Calculated properties

DFT-PBEsol run on Y2SbTe (space group R3m) (remark: without LO-TO splitting) finished: highest Γ-point phonon frequency = 184 cm⁻¹
PET-OMAD-S (machine-learned potential) run on GaCuPdIr (space group F4̄3m, no. 216) finished: formation enthalpy = -0.34 eV/atom
DFT-r2SCAN run on Ga2AlP3 (space group P63mc) finished: volumetric mass density = 3.524 g/cm3, average nearest-neighbor distance = 2.362 Å, cell parameter a = 3.851 Å, unit-cell edge length c = 19.04 Å, mean distance d_avg of the 4 nearest atoms from the P site = 2.365 Å
evGW0@r2SCAN run on bismuthinite (Bi2S3) (space group Pnma), -0.75% biaxial strain in the (100) plane finished: calculated band gap = 1.92 eV; vs expt.: unstrained Bi2S3 (Pnma): band gap 1.3 eV (298 K)
DFT (LDA) run on Li₂RuSc₃ (space group P4/mmm, no. 123) finished: DOS near EF (about ±0.4 eV) = 0.970 states/eV per atom, largest local spin magnetic moment μ_spin = 0.001 μ_B
DFT (LDA) run on rock-salt TiN (space group Fm3̄m, no. 225), +1.5% biaxial strain in the (001) plane, other dimensions held finished: calculated band gap = 0.00 eV; vs expt.: unstrained TiN (rock-salt (B1), Fm-3m): band gap 0 eV (a metal, no gap)
DFT-HSE06 run on Ni₅V (space group P6̄2m, no. 189) finished: calculated band gap = 0.00 eV
optB88-vdW run on MnFeCoSn (space group Pmmm) finished: DOS near EF (about ±0.2 eV) = 1.025 states/eV per atom, Fermi-surface average of vF = 1.785 10⁵ m/s, spin polarization near EF = -45.99 %, largest local spin magnetic moment μ_spin = 2.838 μ_B
DFT-r2SCAN run on CsCl-type LiPd (remark: without LO-TO splitting) finished: highest Γ-point phonon frequency = 377 cm⁻¹
r2SCAN+D3(BJ) run on ZrS2 (space group P63mc) finished: volumetric mass density = 3.737 g/cm3, average nearest-neighbor distance = 2.563 Å, cell parameter a = 3.674 Å, unit-cell edge length c = 11.81 Å, mean distance d_avg of the 6 nearest atoms from the Zr site = 2.563 Å; vs expt.: ZrS2 (phase not stated): density 3.87 g/cm³ (hexagonal)
DFT-PBEsol run on BaCdAl2Si (space group Imm2) finished: Debye temperature from elastic constants = 325.1 K
PBE0-1/3 run on GaIn₄P₂Sb₃ (space group R3m, no. 160) finished: calculated band gap = 1.05 eV
DFT-PBEsol run on InNdOSe₂ (space group P4/nmm, no. 129) finished: calculated band gap = 0.00 eV
DFT (LDA) run on Ta4Cr3 (space group P6/mmm), +2.4% uniaxial strain along [0001] finished: DOS near EF (about ±0.2 eV) = 0.827 states/eV per atom
optB88-vdW run on CuLuO₂ (space group P6₃/mmc, no. 194), -1.5% biaxial strain in the (10-10) plane finished: ΔE vs. the undeformed cell = 5.491 meV/atom, average in-plane stress (tensile positive) = -4.199 GPa
DFT (LDA) run on MgRb₂CsI₅ (space group Immm, no. 71) finished: V/N = 43.1 A^3/atom
HSEsol run on Mg₃BeS₂Te₂ (space group R3m, no. 160) finished: me* = 0.26 m0
PET-OMat-S (machine-learned potential) run on Sc4Al3 (space group P6/mmm) finished: bulk modulus = 65 GPa
DFT-PBEsol run on K2TlTaSe4 (space group I-42m), -2.4% biaxial strain in the (001) plane finished: calculated minimum vertical band gap = 1.954 eV
HISS run on NiTaSi (space group F4̄3m, no. 216), -1% biaxial strain in the (001) plane (remark: without LO-TO splitting) finished: highest Γ-point phonon frequency = 334 cm⁻¹
TASK run on Ga3Al2AsBi4 (space group Imm2) finished: DOS near EF (about ±0.2 eV) = 0.016 states/eV per atom
MACE-MPA-0 (machine-learned potential) run on MoSi₅C₆ (space group P3m1, no. 156) finished: isotropic shear modulus μ (Hill approximation) = 129.2 GPa, Young's modulus (Voigt–Reuss–Hill average) = 319.3 GPa, elastic stiffness constant C11 = 390.9 GPa, elastic stiffness constant C12 = 110.3 GPa, elastic stiffness constant C13 = 94.49 GPa, elastic stiffness constant C33 = 431.4 GPa
Stillinger-Weber (force field) run on Zn₃Cd₂S₂Te₃ (space group R3m, no. 160), +0.8% biaxial strain in the (0001) plane finished: ΔE vs. the undeformed cell = 1.241 meV/atom, average in-plane stress (tensile positive) = 0.905 GPa
DFT-HSE06 run on GaTlCu₂S₄ (space group I4̄, no. 82) finished: calculated minimum vertical band gap = 1.061 eV, hole conductivity effective mass (directional harmonic mean) = 0.328 m0
DFT-r2SCAN run on β-MoGe2 (space group I4/mmm), +0.8% uniaxial strain along [001] finished: V/N = 15.1 A^3/atom; vs expt.: unstrained MoGe2 (Pnma): volume 15.65 Å³/atom (diffraction)
DFT (LDA) run on AlPd₅ (space group P4/mmm, no. 123) finished: formation enthalpy = -0.39 eV/atom
DFT-r2SCAN run on ZrHfGe₂O₈ (space group Cm, no. 8), on the lattice of HfTiGe2O8 (remark: without LO-TO splitting) finished: highest Γ-point phonon frequency = 853 cm⁻¹
PBEsol+DMFT run on PdAu3 (space group Pmm2) finished: largest paramagnetic-state d-shell local moment at long times = 0.012 μ_B, max. instantaneous d moment = 0.610 μ_B, mass enhancement m*/m = 1.016
PET-MAD-S 1.6+D3(BJ) (machine-learned potential) run on TaNaN₂ (space group I4̄2d, no. 122) finished: formation enthalpy = -1.12 eV/atom
DFT-r2SCAN run on InSbNAs (space group R3m, no. 160) finished: V/N = 22.4 A^3/atom
r2SCAN+D3(BJ)-ATM run on NbScO₄ (space group F4̄3m, no. 216), on the lattice of AlNbO4 finished: lowest zone-center optical phonon frequency (negative if imaginary) = -268.1 cm⁻¹, orientationally averaged electronic relative permittivity εr,∞ = 2.464, mean long-wavelength refractive index = 1.570, birefringence Δn (ne − no) = 0.000
DFT-PBEsol run on Na2InAlSe3S (space group P1) finished: orientationally averaged electronic relative permittivity εr,∞ = 5.029, mean long-wavelength refractive index = 2.243